First-principles data

Task: estimate the r²SCAN result for the Sr-Mg-Zn compound SrMgZn$_4$ [P6/mmm, #191].
Answer: e-ph resistivity at 300 K (I ∥ ab) 7.005 μΩ·cm, phonon-limited resistivity along the c axis at 300 K 97.10 μΩ·cm, electron-phonon interaction constant lambda 0.328 and electron mean free path λ (300 K) 13.75 nm

Q: What does LDA give for cesium indium sulfide (CsInS$_2$) [C2/c, #15]?
A: The theoretical minimum direct energy gap is 2.268 eV.

Task: estimate the HSE result for MgCu2In [Fm-3m].
Answer: average DOS within approximately ±0.2 eV of the Fermi level 0.171 states/eV per atom and avg. Fermi velocity v$_F$ 15.80 10⁵ m/s

Q: What does r²SCAN give for the Hf-Ir compound HfIr [P4/mmm, #123]?
A: The volume is 17.3 Å³ per atom.

Task: estimate the AM05 result for MgRh2CuB [P4/mmm, #123].
Answer: wavenumber of the lowest-lying optical phonon at the Brillouin zone centre (negative if imaginary) 76.86 cm⁻¹

Q: What does LDA give for sodium gold iodide (Na$_3$AuI$_2$) [I4/mmm, #139]?
A: The hole conductivity effective mass (directional harmonic mean) is 1.189 mₑ, the Voigt–Reuss–Hill shear modulus is 9.66 GPa, the VRH Young's modulus is 25.26 GPa, the C$_{11}$ is 35.27 GPa and the C$_{12}$ is 22.68 GPa.

Q: What does r²SCAN+D3(BJ) give for the Sc-Zn-Al compound Sc$_2$ZnAl [P4/mmm, #123] ((110) plane strained biaxially by +3%, remaining dimensions unchanged)?
A: The average DOS within approximately ±0.2 eV of the Fermi level is 0.596 states/eV per atom, the avg. Fermi velocity v$_F$ is 3.833 10⁵ m/s, the strain energy is 21.32 meV per atom and the avg. in-plane stress (+ = tension) is 5.670 GPa.

Q: What does OFR2 give for AlB2-type CrB$_2$?
A: The average DOS within approximately ±0.2 eV of the Fermi level is 0.601 states/eV per atom, the avg. Fermi velocity v$_F$ is 3.084 10⁵ m/s, the spin polarisation near the Fermi level is 55.04 % and the maximum spin magnetic moment on a single atom is 1.802 Bohr magnetons.
As measured, CrB2 (P6/mmm) has an ordered moment of 0.5 μB (for Cr, in a cycloidal order, by neutron scattering, on a very thin sample).

Q: What does HSE give for Li2Zn2PSb [R3m]?
A: The theoretical minimum direct energy gap is 0.766 eV and the hole conductivity effective mass (directional harmonic mean) is 0.172 mₑ.

Task: estimate the GGA-PBEsol result for hafnium indium nitride (Hf$_2$InN) [R$\bar{3}$m, #166].
Answer: wavenumber of the lowest-lying optical phonon at the Brillouin zone centre (negative if imaginary) 83.51 cm⁻¹, e-ph resistivity at 300 K (I ∥ ab) 20.91 μΩ·cm, phonon-limited resistivity along the c axis at 300 K 24.33 μΩ·cm, electron-phonon interaction constant lambda 0.346 and electron mean free path λ (300 K) 8.774 nm

Q: What does GGA-PBEsol give for barium indium oxide (BaIn$_2$O$_2$) [I4$_1$/amd, #141]?
A: The ΔH$_f$ is -1.08 eV/atom.

Task: estimate the HSE12s result for the Nb-Co-Ir compound Nb$_4$Co$_3$Ir$_5$ [P2/m, #10].
Answer: average DOS within approximately ±0.4 eV of the Fermi level 0.570 states/eV per atom, spin polarisation near the Fermi level 0.46 % and maximum spin magnetic moment on a single atom 2.557 Bohr magnetons

Task: estimate the MS1 result for gallium aluminum nitride (GaAl$_2$N$_3$) [Cc, #9].
Answer: theoretical energy band gap 3.67 eV
In experiments on GaAl2N3 (alloy, P63mc), the band gap is 4.87 eV (film, optical transmittance and reflectance).

Q: What does mBJ give for wurtzite CdSe (ε_[11$\bar{2}$0] = -1.5%, uniaxial)?
A: The theoretical minimum direct energy gap is 1.912 eV.
As measured, unstrained CdSe (P63mc) has a band gap of 1.74 eV (300 K).

Task: estimate the GGA-PBEsol result for the Ba-Sr-Ag compound BaSrAg [I4mm, #107].
Answer: compression modulus 19 GPa

Task: estimate the HSE result for chalcopyrite ZnSnN$_2$ (ε_[001] = -1%, uniaxial).
Answer: theoretical energy band gap 1.19 eV

Task: estimate the r²SCAN+D4 result for Sb2S2Te [R-3m] (+1.5% biaxial strain in the (0001) plane, other dimensions held).
Answer: strain energy 4.196 meV per atom and avg. in-plane stress (+ = tension) 1.637 GPa

Q: What does DD-r²SCANH give for Ga3AlN4 [P3m1] (-1.2% biaxial strain in the (0001) plane)?
A: The theoretical energy band gap is 4.22 eV.
In the lab, Al0.25Ga0.75N (alloy) shows an optical gap of 4.2 eV (film, nanostructure, 10 K, approximate absorption edge, waveguide layer in GaN quantum dot heterostructure, photoluminescence excitation).

Q: What does GGA-PBEsol give for lead iron niobium oxide (Pb$_3$FeNb$_2$O$_9$) [P$\bar{3}$m1, #164] (in the Ba$_3$FeNb$_2$O$_9$ lattice)?
A: The average DOS within approximately ±0.4 eV of the Fermi level is 0.209 states/eV per atom, the spin polarisation near the Fermi level is -89.54 % and the maximum spin magnetic moment on a single atom is 3.616 Bohr magnetons.

Task: estimate the rVV10 result for SrMgPd2Ga [I-4m2].
Answer: theoretical energy band gap 0.00 eV

Task: estimate the MACE-MPA-0 (machine-learned potential) result for n = 3 Ruddlesden–Popper Sr$_4$Ti$_3$O$_{10}$ (-0.8% biaxial strain parallel to (110)).
Answer: strain energy 1.566 meV per atom and avg. in-plane stress (+ = tension) -2.446 GPa

Q: What does PET-OMat-S (machine-learned potential) give for Sr$_2$MnCdO$_2$Se$_2$ [Cm, #8]?
A: The compression modulus is 51 GPa.

Q: What does r²SCAN give for the Sr-Zr-Cu compound SrZrCu$_2$ [P4/mmm, #123]?
A: The ρ is 6.003 g/cm^3, the mean nearest-neighbour (NN) spacing is 2.830 angstrom, the unit-cell parameter a is 3.440 angstrom, the unit-cell parameter c is 7.151 angstrom and the average of the 5 shortest interatomic distances from the Cu site is 2.733 angstrom.

Q: What does GGA-PBEsol give for cadmium lead tin telluride (CdPb$_2$Sn$_2$Te$_5$) [Imm2, #44] (in the MgPb$_2$Sn$_2$Te$_5$ lattice)?
A: The average DOS within approximately ±0.2 eV of the Fermi level is 0.114 states/eV per atom.

Q: What does SevenNet-0 (machine-learned potential) give for Ag$_6$TeO$_6$ [R$\bar{3}$, #148] (remark: doubtful: it relaxed to a cell whose proportions differ from the given one's by over 8%)?
A: The volume is 15.5 Å³ per atom.

Task: estimate the r²SCAN result for NiCuZnAl [F-43m].
Answer: ΔH$_f$ -0.33 eV/atom

Q: What does GAM give for Zr4Ni4AlGaSb2 [I-4] (remark: doubtful)?
A: The conduction-band effective mass is 0.58 mₑ.

Q: What does r²SCAN give for Pb$_6$S$_2$Te$_3$Se [Amm2, #38]?
A: The hole conductivity effective mass (directional harmonic mean) is 0.151 mₑ.

Task: estimate the HSE result for SrHOBr [P6$_3$mc, #186] (in the SrHOCl lattice).
Answer: theoretical energy band gap 6.22 eV

Q: What does GFN1-xTB (tight binding) give for SnGe$_4$Si [Imm2, #44] (pressurized to 1.5 GPa)?
A: The volume is 24.7 Å³ per atom.

Task: estimate the HSE result for Cd$_4$HgSSe$_4$ [R3m, #160].
Answer: theoretical energy band gap 0.95 eV

Task: estimate the HSE result for the Hf-In-Al compound Hf$_2$InAl [I$\bar{4}$m2, #119].
Answer: theoretical energy band gap 0.00 eV